Calculations on monoclinic HfZrO4 in Pc (1 + 1 superlattice) with DFT-PBEsol yield a mean distance from Hf to its 7 nearest neighbours of 2.134 Å and a mean distance from Zr to its 7 nearest neighbours of 2.155 Å.

In experiments on SnSe2 (P-3m1), the volume is 25.74 Å³/atom (diffraction). With PW91, we obtain for SnSe2 in I-42d (remark: doubtful: it relaxed to a cell whose proportions differ from the given one's by over 8%) a volume of 34.4 Å³/atom.

With PET-OMat-S (machine-learned potential), we obtain for orthorhombic In2Al2SbAsP2 in Pmm2 (1 + 1 superlattice) a bulk modulus of 57 GPa.

Calculations on a free-standing 2D crystal of TaS2 with DFT (LDA) yield a density of states within about 0.2 eV of the Fermi level of 0.732 states/eV per atom.

With SCAN, we obtain for orthorhombic NbMoNi6 in Pmm2 (1 + 1 superlattice) a computed band gap of 0.00 eV.

Calculations on HfZrCN in P3m1 (4 + 4 superlattice) with DFT-PBE yield a density of states within about 0.4 eV of the Fermi level of 0.250 states/eV per atom.

With DFT (LDA), we obtain for a free-standing 2D crystal of CdInAlS4 (two layers, turned 180°, S over a deeper S) (remark: doubtful) an ionization potential of 5.05 eV.

In the lab, HfO2 (P21/c) shows a volume of 11.53 Å³/atom (diffraction). With SevenNet-l3i5 (machine-learned potential), we obtain for anatase HfO2 a volume of 14.2 Å³/atom.

Calculations on tetragonal SrLaPd4Ge4 in P4/mmm (1 + 1 superlattice) with DFT-PBE yield a volume of 20.1 Å³/atom.

Calculations on a free-standing 2D crystal of VTeSe (two layers, parallel, Se over Te) with vdW-DF yield a largest spin moment on one atom of 0.981 μB.

Experiment gives SrCl2 (Fm-3m) a bulk modulus of 33.5 GPa (fluorite, single crystal, 300 K, adiabatic, Hill average from single-crystal elastic constants, ultrasonic pulse). Calculations on fluorite-type SrCl2 in Fm-3m with PET-MAD-S 1.6 (machine-learned potential) yield a bulk modulus of 39 GPa.

Calculations on tetragonal MnCrRhCo in P4/nmm (1 + 1 superlattice) with DFT-PBE yield a density of states within about 0.4 eV of the Fermi level of 0.907 states/eV per atom, a spin polarisation near the Fermi level of 67.25 % and a largest spin moment on one atom of 3.160 μB.

With PBE+D3(BJ), we obtain for a free-standing 2D crystal of VS2 a density of states within about 0.2 eV of the Fermi level of 0.342 states/eV per atom, a spin polarisation near the Fermi level of -8.47 % and a largest spin moment on one atom of 0.868 μB.

With rVV10, we obtain for a free-standing 2D crystal of SnS2 (two layers, parallel, S over S) an electron affinity of 5.43 eV.

With DFT-PBE, we obtain for hexagonal CrSiMo2N4 in P-6m2 (1 + 1 superlattice) a density of states within about 0.4 eV of the Fermi level of 0.489 states/eV per atom.

Measurements on Li2SrNb2O7 (I4/mmm) find a volume of 11.76 Å³/atom (diffraction). With SevenNet-l3i5 (machine-learned potential), we obtain for Ruddlesden–Popper Li2SrNb2O7 in I4/mmm a volume of 12.4 Å³/atom.